HSE06@PBE run on In6 S3 Se2 Te1 in Cm, no. 8 finished: calculated Eg^dir = 0.990 eV
PBE run on Ge2 O6 Sn1 Ti1 in R3m, no. 160 finished: calculated Eg^dir = 1.846 eV
HSE06@PBE run on indium gallium phosphide In5GaP6 in Pm, no. 6, uniaxial strain ∥ [010]: -1.5% finished: calculated Eg^dir = 1.484 eV
PBE run on CdZnO2 in P3m1, -1.5% biaxial strain in the (0001) plane, other dimensions held (remark: doubtful: the gap is so narrow that the bands may be crossed or inverted) finished: calculated Eg^dir = 0.054 eV
HSE06@PBE run on Al2 P1 Sb1 in R3m, no. 160, applied [1-100]–[11-20] shear of +1.2% finished: calculated Eg^dir = 0.914 eV
HSE06@PBE run on alpha-aluminum sulfide in P61, no. 169 finished: calculated Eg^dir = 4.298 eV [lab value: band gap = 4.1 eV (α, 300 K)]
HSE06@PBE run on zinc blende SnSi finished: calculated Eg^dir = 1.327 eV
HSEsol run on gallium aluminum arsenide Ga3AlAs4 in P3m1, no. 156, under an applied pressure of 1 GPa finished: calculated Eg^dir = 1.226 eV [lab value: Ga0.75Al0.25As (alloy, F-43m): band gap = 1.81 eV (film, 300 K, direct, reflectivity)]
r2SCAN0 run on Ru-Al compound RuAl2 in Fddd, no. 70, +2% [100] uniaxial strain, lateral dimensions fixed finished: calculated Eg^dir = 2.492 eV
HSE06@PBE run on Ga1 Sb1 Se2 Te1, ultrathin sheet, biaxial in-plane strain ε = +1.5% finished: calculated Eg^dir = 1.203 eV
HSE06@PBE run on tetragonal cadmium diphosphide finished: calculated Eg^dir = 2.297 eV [lab value: band gap = 2.02 eV (single crystal, 293 K)]
B3LYP run on aluminum scandium nitride AlScN2 in P3m1, no. 156 finished: calculated Eg^dir = 3.334 eV